Calculated properties

| Compound | Space group | Functional | Result | measured |
|---|---|---|---|---|
| CaZn2 | Imma | DFT (LDA) | ΔHf -0.32 eV per atom | formation enthalpy -22.5 kcal/mol (298 K) |
| chernovite (YAsO₄) | - | DFT-PBE | unit-cell parameter a 7.145 Å; c lattice constant 6.341 Å | a = 7.039, c = 6.272 Å (chernovite, single crystal) |
| rock-salt YS | - | r²SCAN+rVV10 | longitudinal elastic wave velocity 5.94 km s⁻¹; transverse speed of sound 3.21 km s⁻¹; Debye temperature TD 366 K | longitudinal speed of sound 5.794 km/s (single crystal, isotropic average of ultrasonic single-crystal elastic constants), transverse speed of sound 3.18 km/s (from the elastic constants, on a single crystal), Debye temperature 370 K (from elastic constants, calculated from measured sound velocities, sound velocity) |
| rhodochrosite (MnCO3) | R-3c | vdW-DF3-opt2 | isotropic shear modulus 45.8 GPa; Young's modulus (isotropic average) 120 GPa; ν_iso 0.312; C11 209 GPa; C12 88.3 GPa; C13 71.1 GPa | C11 224 GPa (Brillouin scattering), C12 93 GPa (Brillouin scattering), C13 76 GPa (Brillouin scattering) |
| CaCu5-type LaNi5 | P6/mmm | HSE06+D3 | unit-cell parameter a 4.818 Å; c lattice constant 4.063 Å | a = 5.017, c = 3.986 Å (polycrystal) |
| Sr2YNbO6 | P21/c | HSE06+D3 | volume 13.6 Å³/atom | volume 14.05 Å³/atom (293 K, diffraction) |
| Cu2O(SO4) | C2/m | DFT-HSE06 | calculated electronic band gap 3.48 eV | - |
| CrCl3 | C2/m | r²SCAN+rVV10 | calculated electronic band gap 2.37 eV | optical gap 3.1 eV (monoclinic layered, optical transmission) |
| D024 Pd₃Ti | P6₃/mmc, No. 194 | DFT-PBEsol | ΔHf -0.69 eV per atom | formation enthalpy -260 kJ/mol, or -0.674 eV per atom |
| NiB | Cmcm | rVV10 | unit-cell parameter a 2.972 Å; unit-cell parameter b 7.383 Å; c lattice constant 2.985 Å | a = 2.93 Å (oC8, on the paper's own axes) |
| gamma-WAg₂O₄ | - | BLYP | ΔHf -1.41 eV per atom | WAg2O4 (phase not stated): formation enthalpy -221.2 kcal/mol, or -1.37 eV/atom (298 K) |
| Rb2TeI6 | Fm-3m | revPBE | unit-cell parameter a 12.427 Å | - |